Formula & Space group & measured & Theory & Remark & Result \\
\hline
Ba$_{6}$AgO$_{2}$ & C2/c, no. 15 & - & r²SCAN+rVV10 & the magnetic order is undecided & largest atom-resolved magnetic moment 0.04 μ_B; spontaneous magnetization 0.02 T; modulus of the electron spin polarization P(E$_{F}$) 12 % \\
MnPt$_{5}$As & P4/mmm, no. 123 & saturation moment per atom = 0.5059 μB (tetragonal MgPt5As-type, powder, 1.8 K, field-dependent magnetisation) & DFT-r2SCAN & - & largest atom-resolved magnetic moment 4.20 μ_B; spontaneous magnetization 0.50 T; modulus of the electron spin polarization P(E$_{F}$) 21 %; energy change from FM to the most stable non-FM ordering 20 meV per magnetic atom \\
cubic Laves phase YFe$_{2}$ & - & ordered moment = 1.77 μB (MgCu2 type, for Fe), saturation moment per atom = 0.967 μB (cubic, magnetization) & BEEF-vdW & - & largest atom-resolved magnetic moment 2.28 μ_B; spontaneous magnetization 0.84 T; modulus of the electron spin polarization P(E$_{F}$) 52 %; energy change from FM to the most stable non-FM ordering 90 meV per magnetic atom \\
VMoO5 & P4/n & ordered moment = 0.41 μB (for V, 2 K, neutron powder diffraction) & r²SCAN+U+rVV10 & - & largest atom-resolved magnetic moment 0.67 μ_B; spontaneous magnetization 0.00 T; energy change from FM to the most stable non-FM ordering -8 meV per magnetic atom \\